Q: What does LDA give for Cr3AlO4Cl4 (Amm2)?
A: The net magnetic moment μ is 0.75 μ_B/atom.

Q: What does PBE give for rock-salt ZrN (Fm-3m)?
A: The density of states within about 0.4 eV of the Fermi energy is 0.326 states/eV per atom.

Q: What does PET-OMat-S (machine-learned potential) give for TiMoNi4 (C2/m)?
A: The min. optical phonon freq. at Γ (imag. as negative) is 133.4 cm^-1.

Q: What does PBE give for a neutral P vacancy defect (site 2 of 3) in a sheet of AsP (simulation box of 36 atoms)?
A: The WF is 4.63 eV.

Q: What does PBE+D3(BJ) give for cubic spinel cadmium indate?
A: The computed largest eigenvalue gap in the neighborhood of the Fermi level is 0.928 eV and the computed energy gap between occupied and unoccupied states is 0.928 eV.

Q: What does SevenNet-0 (machine-learned potential) give for the (11-20) surface of HgTiN2 (P3m1) (t_film = 3.4 Å)?
A: The surface energy is 0.60 J m-2.

Task: estimate the rigid-ion Morse (force field) result for Mg4Zn3O7 (C2/m) (remark: without LO-TO splitting).
Answer: highest phonon wavenumber at q = 0 (without LO–TO splitting) 658 cm^-1

Task: estimate the WC result for the (110) surface of Ti2AuCu (P4mm) (t_film = 6.8 Å).
Answer: density of states within about 0.2 eV of the Fermi energy 1.022 states/eV per atom

Experimentally, PdCu (Pm-3m) has a volume of 13.34 Å³/atom (diffraction).
Task: estimate the PBEsol result for β-PdCu.
Answer: average volume per atom 13.0 A^3/atom

Q: What does vdW-DF-C09 give for a neutral W vacancy defect in TaWS2Se2 (P3m1) (simulation box of 24 atoms)?
A: The density of states within about 0.4 eV of the Fermi energy is 0.641 states/eV per atom.

Task: estimate the PBE result for a neutral Hf vacancy defect in hafnium indium carbide MAX phase (32-atom supercell, referenced to the pure elements).
Answer: defect formation energy 5.02 eV

Task: estimate the MACE-MPA-0 (machine-learned potential) result for ordered ThSi0.5Ge0.5O4 (I-4m2).
Answer: Voigt–Reuss–Hill shear modulus 57.95 GPa, E_VRH 154.3 GPa, largest normal-mode wavenumber at the simulation cell's Brillouin-zone center 836.8 cm^-1, mixing energy relative to ThSiO4 and ThGeO4 in the I41/amd structure 1.386 meV atom⁻¹, Poisson's ratio from the Hill-averaged bulk and shear moduli 0.331 and longitudinal acoustic velocity (polycrystalline average) 5.837 km s⁻¹

Q: What does r²SCAN give for the (11-20) surface of HfTaC2 (R-3m) (8.0 Å film)?
A: The density of states within about 0.2 eV of the Fermi energy is 0.248 states/eV per atom.

Q: What does PBEsol give for a neutral Si interstitial in TaSiC2 (P6_3mc) (simulation box of 32 atoms)?
A: The density of states within about 0.4 eV of the Fermi energy is 0.319 states/eV per atom.

Task: estimate the PET-OMAD-S (machine-learned potential) result for the (11-20) surface of CuAl7 (R-3m) (t_film = 7.1 Å).
Answer: surface energy 1.14 J m-2

Q: What does PBE+D3(BJ) give for a sheet of InGaSe2 (P63mc) (1 layer) (remark: doubtful)?
A: The ionisation energy is 5.84 eV.

Q: What does PBEsol give for the (100) surface of beta-gallium oxide (t_film = 18.2 Å) (remark: doubtful: it includes the strain energy of another functional's geometry)?
A: The surface energy is 0.67 J m-2.

Task: estimate the PBE result for the (010) surface of MoPt2 (Immm) (t_film = 3.9 Å) (remark: doubtful: it includes the strain energy of another functional's geometry).
Answer: surface energy 2.54 J m-2

Task: estimate the PBE result for a two-dimensional (2D) nanosheet of CdI2-type hafnium disulfide (thickness of 2 layers).
Answer: electron affinity 5.28 eV

Q: What does PBEsol give for the (100) surface of Cu3Al (Pmmn) (t_film = 8.3 Å)?
A: The surface energy is 1.55 J m-2.

Task: estimate the HSE03 result for BiSbSTe2 (R3m).
Answer: computed bandgap energy 0.62 eV

Task: estimate the optB88-vdW result for a slab model of the (001) surface of potassium iodide (~11 Å thick, outermost K replaced by Rb).
Answer: ionisation energy 5.30 eV

When GaP (wurtzite, P63mc) is measured, the band gap is 2.13 eV (nanostructure, 4 K).
Task: estimate the PBE+D3 result for the (10-10) surface of 2H-gallium phosphide (t_film = 10.0 Å).
Answer: computed bandgap energy 1.44 eV

Task: estimate the LDA result for neutral interstitial H in Pb2SnSe3 (P2/m) (simulation box of 24 atoms).
Answer: computed energy gap between occupied and unoccupied states 0.000 eV